Computed values

| compound | symmetry | case | lab value | theory | remark | result |
|---|---|---|---|---|---|---|
| Nb2PtCu | I4/mmm, no. 139 | - | - | GGA-PBEsol | - | K_0 215 GPa |
| V4NiPd | Cmmm | - | - | HSE06 | without LO-TO splitting | highest Γ-point phonon frequency 325 cm-1 |
| β′-TiCu4 | - | - | - | HSE06 | - | density of states within about 0.2 eV of the Fermi energy 0.331 states/eV per atom |
| Zr2S3Te | P3m1, no. 156 | - | - | rVV10 | - | ΔH_f -1.48 eV per atom |
| In3Ga2AsBi4 | Imm2, no. 44 | - | - | HSE06 | doubtful: it includes the strain energy of another functional's geometry | ΔH_f -0.09 eV per atom |
| GaAl3N4 | Amm2, no. 38 | -1.5% biaxial strain in the (001) plane, other dimensions held | GaAl3N4 (alloy, P63mc): band gap = 5.2 eV (film, doped, 295 K, photoluminescence) | WC | - | theoretical smallest valence-to-conduction band gap at the same k-point 3.270 eV |
| SrPdSb | P63/mmc, no. 194 | - | - | r²SCAN | - | ρ 6.364 g/cm^3; average nearest-neighbour interatomic distance 2.907 Å; lattice parameter a 4.526 Å; c lattice constant 9.290 Å; mean Sb-site bond distance (CN = 3) 2.613 Å |
| NbOsBi | F-43m, no. 216 | - | - | r²SCAN | - | harmonic mean of the directional hole effective masses 0.512 m_e |
| ZnGa2ZrN4 | I-4, no. 82 | - | - | GGA-PBEsol | - | elastic stiffness constant C33 200.5 GPa; elastic stiffness constant C44 88.81 GPa; Poisson's ratio (Voigt–Reuss–Hill average) 0.336; longitudinal wave velocity of the polycrystalline aggregate 6.531 km s⁻¹; polycrystalline shear wave velocity 3.248 km s⁻¹; Debye temperature Θ_D from the average sound velocity 469.0 K |
| A15 Ta3Au | - | +1% uniaxial strain along [001] | - | SCAN+rVV10 | - | density of states within about 0.2 eV of the Fermi energy 1.362 states/eV per atom; E(ε) − E(0) 1.801 meV per atom; axial stress under uniaxial loading (tensile positive) 3.654 GPa |
| Y2Sc3In2N7 | R3m | - | - | HSE06 | - | lattice parameter a 3.302 Å; c lattice constant 55.75 Å; ρ 6.059 g/cm^3; average nearest-neighbour interatomic distance 2.308 Å; shortest Sc–neighbor distance in the first coordination shell 2.266 Å; longest Sc bond length in the first coordination shell 2.299 Å |
| GaIn4As3Bi2 | R3m | - | - | vdW-DF2 | - | minimum optical phonon frequency ω_min at the Γ point (imaginary modes negative) 20.03 cm-1 |